Q: What does HSE give for Ca2TeF2 (I4/mmm) (at the lattice parameters of Sr2TeF2)?
A: The theoretical smallest valence-to-conduction band gap at the same k-point is 2.897 eV.

Q: What does r²SCAN+rVV10 give for CaZnP (C2/m) (uniaxial strain ∥ [010]: +1%)?
A: The cell volume per atom is 21 Å³/atom.

Task: estimate the optB86b-vdW result for HfSn2S6 (R-3) (at p = 2 GPa).
Answer: theoretical electronic band gap 0.3 eV

Task: estimate the r²SCAN result for SrYIr4 (F-43m).
Answer: lowest ω_opt(Γ) (< 0 if imaginary) 60.65 cm^-1

Task: estimate the GGA-PBEsol result for SrHg3Ga (I4mm) (+1.5% uniaxial strain along [100]).
Answer: density of states within about 0.2 eV of the Fermi energy 0.427 states/eV per atom, E(ε) − E(0) 0.754 meV/atom and σ_uniaxial (tensile > 0) 0.677 GPa

Q: What does r²SCAN+D3(BJ) give for epsilon-indium monoselenide (P-6m2) (at p = 4 GPa)?
A: The theoretical smallest valence-to-conduction band gap at the same k-point is 0.969 eV.
Experiment gives InSe (P-6m2) at ambient pressure a band gap of 1.31 eV (4 K, near-band-edge photoluminescence peak).

Q: What does GGA-PBEsol give for ZrTaPd10 (C2/m)?
A: The lowest ω_opt(Γ) (< 0 if imaginary) is 81.79 cm^-1.

Task: estimate the HSE12s result for Li4HfS4 (I-42m).
Answer: electron band mass 0.67 mₑ